Calculated properties

Calculations on Sr2ScO3H (I4mm) with DFT-LDA yield a mean atomic volume of 14.3 Å^3/atom. Calculations on wurtzite indium(III) phosphide (P6₃mc) (+1.5% uniaxial strain along [1-100]) with PET-MAD-S 1.6 (machine-learned potential) yield a mean atomic volume of 25.9 Å^3/atom. Experimentally, unstrained InP (F-43m) has a volume of 25.03 Å³/atom (diffraction).